## Ru$_{3}$In$_{2}$B$_{2}$ in Cmmm
PBEsol results
bulk modulus B: 202 GPa

## ZrCu4Cd in F-43m, on the lattice of ZrCu4Zn
PBEsol results
bulk modulus B: 186 GPa

## Hf6SnBi2 in P-62m
PET-OMat-S (machine-learned potential) results
bulk modulus B: 106 GPa

## LiCu$_{3}$ in Pm-3m
r2SCAN results
bulk modulus B: 108 GPa

## NaNi$_{2}$In$_{2}$ in C2/m
PBEsol results
bulk modulus B: 60 GPa

## Hf$_{3}$C$_{2}$N in P-3m1
HSE06 results
bulk modulus B: 258 GPa

## Pb$_{3}$CaO$_{4}$ in Cmmm
MACE-MPA-0 (machine-learned potential) results
bulk modulus B: 94 GPa

## SrAu$_{2}$Al$_{2}$ in P4/nmm
PBEsol results
bulk modulus B: 83 GPa

## AgInSn in C2/m
PET-OMat-S (machine-learned potential) results
remark: doubtful: it relaxed to a cell whose proportions differ from the given one's by over 8%
bulk modulus B: 42 GPa

## MnCo4Pd in P2/m
SevenNet-0 (machine-learned potential) results
bulk modulus B: 138 GPa

## TlRbK$_{2}$Cl$_{4}$ in P2/m
PBEsol results
bulk modulus B: 19 GPa

## CsMnFeCl$_{6}$ in P312
MACE-MPA-0 (machine-learned potential) results
remark: not the ground state
bulk modulus B: 17 GPa

## Mg4SSe2Te in Ama2
PET-OMat-S (machine-learned potential) results
bulk modulus B: 44 GPa

## NbVS$_{5}$ in P4/nmm
PET-MAD-S 1.6 (machine-learned potential) results
bulk modulus B: 28 GPa

## L12 Ni$_{3}$Sn in Pm-3m
SevenNet-l3i5 (machine-learned potential) results
bulk modulus B: 163 GPa

## NpO2 in Fm-3m
r2SCAN results
remark: doubtful
bulk modulus B: 213 GPa
experimental value: bulk modulus = 200 GPa (fluorite, high-pressure X-ray diffraction)

## AgCuIn$_{2}$S$_{4}$ in I-42m
PBEsol results
bulk modulus B: 70 GPa

## YCoIn in C2/m
HSE06 results
remark: doubtful: it relaxed to a cell whose proportions differ from the given one's by over 8%
bulk modulus B: 76 GPa

## Fe$_{4}$CoNi$_{3}$ in P4/mmm
PET-OMat-S (machine-learned potential) results
bulk modulus B: 159 GPa

## MnRu$_{3}$Ga$_{4}$ in P4/mmm
PET-OMat-S (machine-learned potential) results
bulk modulus B: 147 GPa

## Ti$_{2}$PdAg in Fm-3m
r2SCAN results
remark: doubtful: the cell is unstable against strain in DFT
bulk modulus B: 136 GPa

## Fe$_{6}$Mn$_{5}$Ni in Immm
PBEsol results
remark: doubtful
bulk modulus B: 220 GPa

## L12 Ni3Pt in Pm-3m
PBEsol results
bulk modulus B: 237 GPa

## HfSn$_{2}$GeO$_{8}$ in Cmmm
MACE-MPA-0 (machine-learned potential) results
bulk modulus B: 180 GPa

## AgGaSe$_{2}$ (AGSe) in P-4m2
PBEsol results
bulk modulus B: 62 GPa
experimental value: AgGaSe2 (chalcopyrite, I-42d): bulk modulus = 65 GPa

## Mn$_{3}$Co$_{4}$Pd in P-4m2
PET-OMat-S (machine-learned potential) results
bulk modulus B: 151 GPa

## Nb3TaRu4 in P4/mmm
HSE06 results
bulk modulus B: 255 GPa

## Hf$_{2}$NbB$_{6}$ in P6/mmm
PET-MAD-S 1.6 (machine-learned potential) results
bulk modulus B: 212 GPa

## UAsSe in I4/mmm
PBEsol results
bulk modulus B: 96 GPa
experimental value: UAsSe (P4/nmm): bulk modulus = 99 GPa

## Cd$_{3}$Hg$_{2}$Zn$_{3}$S$_{8}$ in P3m1
Stillinger-Weber (force field) results
bulk modulus B: 78 GPa

## CeIrCoSi$_{2}$ in I-4m2
MACE-MPA-0 (machine-learned potential) results
bulk modulus B: 144 GPa

## Ta$_{3}$CrW$_{2}$C$_{3}$ in P3m1, constrained to the Ta$_{3}$NbW$_{2}$C$_{3}$ lattice
r2SCAN results
bulk modulus B: 218 GPa